DFT results

Within r2SCAN+D3(BJ), La₂ZnVO₆ (R-3, no. 148) is found to have a largest local magnetic moment (spin contribution) of 0.828 μ_B.
the KMnF₃(001) surface (P2₁/m, no. 11) (8.8-Å-thick slab) was studied in DFT (PBEsol) (remark: not the ground state), where its largest local magnetic moment (spin contribution) equals 4.338 μ_B.
Within PBEsol+SOC, Co₃Se₄O₁₀Cl₂ (C2/m, no. 12) is found to have a largest local magnetic moment (spin contribution) of 2.549 μ_B and a maximum absolute m_orb over all atomic sites of 0.306 μ_B.
the RbMgCrBr₆(11-20) surface (P312, no. 149) (10.0-Å-thick slab) was studied in HSE06 hybrid DFT, where its largest local magnetic moment (spin contribution) equals 3.031 μ_B.
Within GAM, the (100) surface of PrSF (P4/nmm) (3.9 Å film) is found to have a largest local magnetic moment (spin contribution) of 2.064 μ_B.
the PuOBr(100) surface (P4/nmm, no. 129) (10.1-Å-thick slab) was studied in PBEsol+U, where its largest local magnetic moment (spin contribution) equals 4.316 μ_B.
Fe₃Si (Fm-3m, no. 225) was studied in HSE06 hybrid DFT, where its largest local magnetic moment (spin contribution) equals 2.936 μ_B. In experiments on Fe3Si (Fm-3m), the ordered moment is 1.2 μB (for Fe).
the UFe₂Si₂(100) surface (I4/mmm, no. 139) (3.9-Å-thick slab) was studied in DFT (PBEsol), where its largest local magnetic moment (spin contribution) equals 0.000 μ_B.
H₄FeNBr₃ (P6₃, no. 173) was studied in SOGGA, where its largest local magnetic moment (spin contribution) equals 3.468 μ_B.
Within r2SCAN meta-GGA, a neutral As vacancy (site 1 of 2) in B4PAs2Sb (R3m) (32-atom cell) (remark: doubtful: the cell, or its vacuum, may be too small for this result) is found to have a largest local magnetic moment (spin contribution) of 0.411 μ_B.
Within DFT (PBEsol), C replacing O in Mg₂GeO₄ (Fd-3m, no. 227) (1 out of 32) (remark: doubtful: two programs disagree under PBEsol) is found to have a largest local magnetic moment (spin contribution) of 1.032 μ_B.
Within r2SCAN meta-GGA, Se replacing Br (next to 5 Cs and 1 Rb) in ordered Cs₀.₇₅Rb₀.₂₅Br (Cmmm, no. 65) (1 out of 16) (remark: doubtful: two programs disagree under PBEsol) is found to have a largest local magnetic moment (spin contribution) of 0.856 μ_B.
Within DFT (PBEsol), the HfFe₂Ge(110) surface (Fm-3m, no. 225) (16.7-Å-thick slab) (remark: doubtful) is found to have a largest local magnetic moment (spin contribution) of 0.605 μ_B.
triclinic CuWO₄ was studied in GAM (remark: not the ground state), where its largest local magnetic moment (spin contribution) equals 0.573 μ_B. In the lab, CuWO4 (P-1) shows an ordered moment of 0.67 μB (for Cu).
Within DFT (PBEsol), LiNiSO4F (P-1) is found to have a largest local magnetic moment (spin contribution) of 1.611 μ_B.
the UPO₄Cl(001) surface (Cmcm, no. 63) (3.5-Å-thick slab) was studied in DFT (PBEsol), where its largest local magnetic moment (spin contribution) equals 1.715 μ_B.
the MgMnAu₂(110) surface (Fm-3m, no. 225) (4.5-Å-thick slab) was studied in DFT (PBEsol) (remark: doubtful: the result may have an error that comes from the set-up or the analysis), where its largest local magnetic moment (spin contribution) equals 4.013 μ_B.
Within DFT (PBEsol), the CdVO₃(100) surface (Pnma, no. 62) (21.4-Å-thick slab) is found to have a largest local magnetic moment (spin contribution) of 0.745 μ_B.
Within BEEF-vdW, Zn replacing Al in CuAlBr₄ (P-42c, no. 112) (1 out of 4) is found to have a largest local magnetic moment (spin contribution) of 0.166 μ_B.
Within OFR2, MnCN2 (R-3m) is found to have a largest local magnetic moment (spin contribution) of 4.357 μ_B.
A neutral Fr vacancy in Fr2NaTlF6 (Fm-3m) (40-atom cell) was studied in r2SCAN meta-GGA (remark: doubtful: the cell's symmetry or starting geometry may have kept it from a lower structure), where its largest local magnetic moment (spin contribution) equals 0.041 μ_B.
Within r2SCAN meta-GGA, the GdTlSe₂(11-20) surface (R-3m, no. 166) (8.3-Å-thick slab) is found to have a largest local magnetic moment (spin contribution) of 6.796 μ_B.
Within DFT (PBEsol), In replacing Sn in SnH₂F₂ (P2₁, no. 4) (1 out of 6) (remark: doubtful: differences from other cells or methods may come from unequal k-meshes, smearings or other settings) is found to have a largest local magnetic moment (spin contribution) of 0.409 μ_B.
hexagonal Gd₂O₃ (P-3m1, no. 164) was studied in DFT (PBEsol), where its largest local magnetic moment (spin contribution) equals 6.759 μ_B.